r²SCAN gives NbRuPt$_{4}$Si (P4/mmm, No. 123) an average volume per atom of 15.3 Å3/atom.

r²SCAN predicts that Rb$_{2}$AgCl (Cmcm, No. 63) has an average volume per atom of 38.7 Å3/atom.

PBEsol gives Sc$_{3}$AlB (Pm$\bar{3}$m, No. 221) an average volume per atom of 19.5 Å3/atom.

r2SCAN+rVV10 gives La$_{5}$Sn$_{3}$C (P6$_{3}$/mcm, No. 193) an average volume per atom of 30.1 Å3/atom.

r2SCAN+U predicts that MgCrMoO$_{4}$ (P$\bar{4}$m2, No. 115) has an average volume per atom of 11.2 Å3/atom.

r2SCAN+D4 predicts that HfSeS (P-3m1) has an average volume per atom of 24.2 Å3/atom.

r²SCAN gives Au$_{2}$ZnAl (Fm$\bar{3}$m, No. 225) an average volume per atom of 15.8 Å3/atom.

r2SCAN+rVV10 gives MnTlAs (P4/nmm, No. 129) an average volume per atom of 23.6 Å3/atom.

In the lab, SiS2 (I-42d) shows a volume of 21.34 Å³/atom (diffraction). r2SCAN+rVV10 gives SiS2 (P42/nmc) an average volume per atom of 20.9 Å3/atom.

r²SCAN gives Zr$_{2}$Se$_{3}$ (C2/c, No. 15) an average volume per atom of 23.1 Å3/atom.

r2SCAN+rVV10 predicts that HfGeTe$_{2}$Se (C2/m, No. 12) has an average volume per atom of 28.9 Å3/atom.

r²SCAN predicts that Ac$_{2}$GaRhO$_{6}$ (R$\bar{3}$, No. 148) has an average volume per atom of 12.7 Å3/atom.